monoclinic NaSbSe2 (C2/m, no. 12) by PBE0@PBE → calculated band gap 1.85 eV; vs observed: NaSbSe2 (Fm-3m): band gap 1.3 eV (298 K, approximate)
HfO2, (100) film, about 10 Å thick, with S for the outermost O by HSE06@PBE → calculated band gap 2.64 eV
AgAlCl4 (C2/m), sheet, 3 layers by HSE06@PBE → calculated band gap 4.56 eV
3R-MoSSe (R3m) by PBE+D3(BJ) → calculated band gap 0.67 eV; vs observed: MoSSe (P3m1): optical gap 1.68 eV (film, 1 layer, photoluminescence)
rhombohedral GaLuO3 (R3c, no. 161) by HSE06 hybrid DFT → calculated band gap 5.36 eV
monoclinic CdZn4S4Se (Cm, no. 8) by HSE06@PBE → calculated band gap 2.64 eV
wurtzite zinc selenide by GGA-PBEsol → calculated band gap 1.27 eV; vs observed: band gap 2.8 eV (wurtzite)
ZrTa2Nb3N6 (Pm) by r2SCAN meta-GGA → calculated band gap 0.00 eV